{"formula": "Gd2MgGe2", "sg": "P4/mbm", "xc": "DFT (PBE)", "volume [A^3/atom]": 23.2, "experimental value": "volume 22.77 Å³/atom (diffraction)"}